DFT results

cubic cadmium selenide [F-43m]
functional: PET-MAD-S 1.6+D3(BJ) (machine-learned potential)
mean atomic volume: 28.4 Å³ per atom
lab value: CdSe (P63mc): volume = 28.05 Å³/atom (diffraction)

rhombohedral dibarium nitride [R-3m]
functional: GGA-PBEsol
mean atomic volume: 33.2 Å³ per atom
lab value: volume = 35.03 Å³/atom (293 K, diffraction)

WC-type NbN [P-6m2]
functional: RPBE
mean atomic volume: 11.1 Å³ per atom
lab value: volume = 10.44 Å³/atom (diffraction)

GaBAs2 [P-4m2]
functional: PET-MAD-S 1.6 (machine-learned potential)
mean atomic volume: 17.9 Å³ per atom

trigonal ordered AlP0.5As0.5 [P3m1], +2.4% (11-20) biaxial strain
functional: GFN1-xTB (tight binding)
mean atomic volume: 22.2 Å³ per atom

cubic strontium fluoride [Fm-3m], -0.75% (110) biaxial strain
functional: GGA-PBEsol
mean atomic volume: 15.9 Å³ per atom
lab value: unstrained SrF2 (Fm-3m): volume = 15.54 Å³/atom (diffraction)

trigonal CaPb2P2 [P-3m1]
functional: PET-MAD-S 1.6 (machine-learned potential)
mean atomic volume: 27.8 Å³ per atom

GeS [R3m]
functional: r²SCAN
remark: doubtful: it relaxed to a cell whose proportions differ from the given one's by over 8%
mean atomic volume: 21.3 Å³ per atom
lab value: GeS (Pnma): volume = 20.48 Å³/atom (diffraction)

rocksalt barium sulfide [Fm-3m]
functional: GGA-PBEsol
mean atomic volume: 32.0 Å³ per atom
lab value: volume = 32.58 Å³/atom (diffraction)

trigonal TiAg [P-3m1]
functional: GGA-PBEsol
mean atomic volume: 16.7 Å³ per atom
lab value: TiAg (P4/mmm): volume = 17.17 Å³/atom (diffraction)

cubic potassium iodide [Fm-3m]
functional: GGA-PBEsol
mean atomic volume: 42.6 Å³ per atom
lab value: volume = 44.09 Å³/atom (diffraction)

δ-hafnium nitride
functional: PET-MAD-S 1.6 (machine-learned potential)
mean atomic volume: 11.6 Å³ per atom
lab value: volume = 11.53 Å³/atom (diffraction)

tetragonal ordered In0.5Ga0.5N [P-4m2], +1.2% [001] uniaxial strain
functional: GFN1-xTB (tight binding)
mean atomic volume: 14.9 Å³ per atom

α-Ti [P63/mmc]
functional: PET-OMAD-S (machine-learned potential)
mean atomic volume: 16.7 Å³ per atom
lab value: volume = 17.66 Å³/atom (diffraction)

rutile germania
functional: MACE-MPA-0 (machine-learned potential)
mean atomic volume: 9.7 Å³ per atom
lab value: volume = 9.26 Å³/atom (diffraction)

cubic beryllium telluride [F-43m], -0.5% [111] uniaxial strain
functional: GGA-PBEsol
mean atomic volume: 22.0 Å³ per atom